When bcc Fe (space group Im-3m) is calculated with revPBE, the V/N is 11.6 Å^3/atom. Experimentally, it has a volume of 11.73 Å³/atom (diffraction).